Computed values

Calculations on RbBiCo2O6 (No. 149) (non-spin-polarized) with r²SCAN+rVV10 yield a modulus of elasticity in shear of 34.4 GPa and an E-modulus of 88.6 GPa.
As measured, ScB2 (P6/mmm) has a Young's modulus of 480 GPa (experiment quoted from Levchenko et al.). With PBE, we obtain for AlB2-type ScB2 (P6/mmm) a modulus of elasticity in shear of 195 GPa and an E-modulus of 437 GPa.
Calculations on HfCo2Be3 (P6/mmm) with PBE yield a modulus of elasticity in shear of 80.9 GPa and an E-modulus of 208 GPa.
With r²SCAN+U, we obtain for CoMnO3(OH) (No. 7) a modulus of elasticity in shear of 141 GPa and an E-modulus of 341 GPa.
Calculations on Na2Au (No. 140) with r²SCAN+rVV10 yield a modulus of elasticity in shear of 13 GPa and an E-modulus of 33 GPa.
With r2SCAN, we obtain for Pt4Sn6Bi3Sb3 (No. 146) a modulus of elasticity in shear of 34 GPa and an E-modulus of 90 GPa.
With r2SCAN, we obtain for Sc3Be3Ge2Si (No. 187) a modulus of elasticity in shear of 85 GPa and an E-modulus of 201 GPa.
Calculations on SrRu2As2 (I4/mmm) with r²SCAN+rVV10 yield a modulus of elasticity in shear of 46 GPa and an E-modulus of 118 GPa.